{"formula": "SnCd₃Se₂Te₂", "sg": "C2/m", "case": "keeping the SnGe₃Se₂Te₂ lattice", "xc": "DFT (PBE)", "density of states N(E) averaged over approximately EF ± 0.2 eV [states/eV per atom]": 0.127}
{"formula": "ReSSe", "case": "nanosheet", "xc": "DFT (PBE)", "formation energy [eV/atom]": -0.17}
{"formula": "cubic dimagnesium germanide", "xc": "HSE06 hybrid DFT", "computed smallest direct gap [eV]": 1.754, "experimental value": "smallest direct gap 1.6 eV (fluorite, Γ15 to Γ1 transition, from optical spectra)"}
{"formula": "PtFe", "sg": "P4/mmm", "case": "keeping the NiFe lattice", "xc": "CHGNet 0.3.0 (machine-learned potential)", "softest optical mode frequency at q = 0 (negative if unstable) [1/cm]": 204.1}
{"formula": "FeCo₂Pt", "sg": "Pmm2", "case": "uniaxial strain ε = +0.8% along [010]", "xc": "PET-OMat-S (machine-learned potential)", "energy relative to the unstrained structure [meV/atom]": 0.651, "uniaxial stress (tension positive) [GPa]": 2.104}
{"formula": "Mo₂N (dimolybdenum nitride)", "sg": "R3̄m", "case": "keeping the Ti₂N lattice", "xc": "DFT (PBE)", "density of states N(E) averaged over approximately EF ± 0.2 eV [states/eV per atom]": 0.627, "average Fermi velocity [10⁵ m/s]": 4.652}
{"formula": "Sr₂Si (distrontium silicide)", "sg": "Fm3̄m", "case": "keeping the Ca₂Si lattice", "xc": "DFT (PBE)", "G_VRH [GPa]": 17.79, "VRH Young's modulus [GPa]": 48.34, "single-crystal elastic constant C11 [GPa]": 87.73, "single-crystal elastic constant C12 [GPa]": 41.36, "single-crystal elastic constant C44 [GPa]": 14.89, "ν_VRH": 0.358}
{"formula": "Pb₂NbSnO₆", "sg": "P4/mmm", "xc": "r2SCAN meta-GGA", "volume [Å^3/atom]": 13.6}
{"formula": "Sr₃ZrIrO₇", "sg": "I4mm", "xc": "DFT (PBEsol)", "spin polarisation near the Fermi level [%]": -8.35}
{"formula": "MnFeCo", "sg": "P3m1", "xc": "DFT-LDA", "lattice parameter a [angstrom]": 2.396, "cell length c [angstrom]": 5.883, "calculated density [g/cm^3]": 9.631, "average nearest-neighbor distance [angstrom]": 2.371}
{"formula": "LiAuF6", "sg": "R-3", "case": "-1.6% biaxial strain in the (0001) plane", "xc": "DFT (PBEsol)", "remark": "without LO-TO splitting", "highest Γ-point phonon frequency [1/cm]": 618}
{"formula": "In₂SiGeO₇", "sg": "Cm", "case": "uniaxial strain ε = +1.6% along [001]", "xc": "DFT (PBEsol)", "computed smallest direct gap [eV]": 2.453}
{"formula": "InB3N4", "sg": "P3m1", "xc": "DFT (PBE)", "calculated density [g/cm^3]": 5.232, "average nearest-neighbor distance [angstrom]": 1.609, "lattice parameter a [angstrom]": 2.780, "cell length c [angstrom]": 9.638, "mean distance between the boron site and the 4 closest atoms [angstrom]": 1.650}
{"formula": "Na₄Ag₄Se₂TeS", "sg": "I4mm", "case": "uniaxial strain ε = +1.6% along [100]", "xc": "HSE06@PBE", "computed band gap [eV]": 1.14}
{"formula": "Ga₄TeSeS₂", "sg": "P3m1", "xc": "rVV10", "bulk modulus K [GPa]": 32}
{"formula": "Sc2InAlN4", "sg": "R3m", "case": "+1.5% biaxial strain in the (0001) plane, other dimensions held", "xc": "DFT (PBEsol)", "computed band gap [eV]": 0.91}
{"formula": "B₃PAs₂", "sg": "Imm2", "case": "+2.4% biaxial (100) strain at constant perpendicular cell length", "xc": "GFN1-xTB (tight binding)", "remark": "without LO-TO splitting", "highest Γ-point phonon frequency [1/cm]": 700}
{"formula": "orthorhombic zinc germanium dinitride", "case": "-1% (001) biaxial strain", "xc": "MACE-MPA-0 (machine-learned potential)", "energy relative to the unstrained structure [meV/atom]": 2.962, "average of the two in-plane principal stresses (tension taken as positive) [GPa]": -4.070}
{"formula": "BaZrO₃ (BZO)", "sg": "I4/mcm", "xc": "DFT (PBEsol)", "remark": "doubtful", "largest Ba–ligand distance in the first coordination shell [angstrom]": 3.065}
{"formula": "PtAgCu2", "sg": "P2", "xc": "PW91", "density of states N(E) averaged over approximately EF ± 0.2 eV [states/eV per atom]": 0.366}
{"formula": "Sn5Ge3O8", "sg": "Cm", "case": "at 1 GPa", "xc": "rev-vdW-DF2", "lattice parameter a [angstrom]": 4.892, "unit-cell parameter b [angstrom]": 4.664, "cell length c [angstrom]": 22.78, "calculated density [g/cm^3]": 6.003, "average nearest-neighbor distance [angstrom]": 2.030}
{"formula": "delta-Ni₃Sb", "xc": "MACE-MPA-0 (machine-learned potential)", "volume [Å^3/atom]": 12.9, "experimental value": "volume 13.02 Å³/atom (diffraction)"}
{"formula": "Hf₂Zr₂TiN₅", "sg": "R3̄m", "xc": "MACE-MPA-0 (machine-learned potential)", "volume [Å^3/atom]": 11.5}
{"formula": "CsCl-type MgPd", "sg": "Pm-3m", "case": "+1% uniaxial strain along [001]", "xc": "DFT (PBEsol)", "computed band gap [eV]": 0.00}